First-principles data

1. Ti4PbN2 in Cmcm, on the lattice of Ti4GeN2: DFT (PBEsol) calculated band gap 0.0 eV
2. ZrIrZn5 in #123: LAK calculated band gap 0.0 eV
3. Hf5ZrSe3 in #146: rVV10 calculated band gap 0.0 eV
4. Li8Pb in I4/mmm, on the lattice of Li8Ge: HSE06 hybrid DFT calculated band gap 0.0 eV
5. Ca3CdNb2O9 in P-3m1, on the lattice of Ca3FeNb2O9: HSE06 hybrid DFT calculated band gap 3.9 eV
6. Mg2SnZnO4 in #10: HSE06 hybrid DFT calculated band gap 1.3 eV
7. ordered Zr0.75Ti0.25Se2 in #65: r2SCAN meta-GGA (remark: doubtful: the gap is so narrow that the bands may be crossed or inverted) calculated band gap 0.1 eV
8. ordered W0.75Mo0.25O3 in #25, at 4 GPa: rev-vdW-DF2 calculated band gap 0.3 eV
9. Be2Mg3Se2Te3 in #160, -2% biaxial strain in the (0001) plane: DFT (PBEsol) calculated band gap 1.2 eV
10. Mo4Ru6CoNi in Cm, +1.5% uniaxial strain along [001], other dimensions held: HISS calculated band gap 0.0 eV
11. antifluorite dimagnesium carbide, +2% uniaxial strain along [111], other dimensions held: HSE06 hybrid DFT calculated band gap 1.4 eV
12. α-lithium iodate, +1% uniaxial strain along [0001]: HSE06@PBE calculated band gap 4.6 eV; vs measured: unstrained LiIO3 (P63): band gap = 4.0 eV (room-temperature experimental gap)
13. PbB2ZrO6 in R-3: HSE06 hybrid DFT calculated band gap 5.5 eV
14. InGa6As7 in #160, on the lattice of InGa6P7: vdW-DF2 calculated band gap 0.4 eV
15. NbAu5 in #65, +2% biaxial strain in the (001) plane, other dimensions held: HSE06 hybrid DFT calculated band gap 0.0 eV
16. In3Se in I4/mmm: HSE06 hybrid DFT calculated band gap 0.0 eV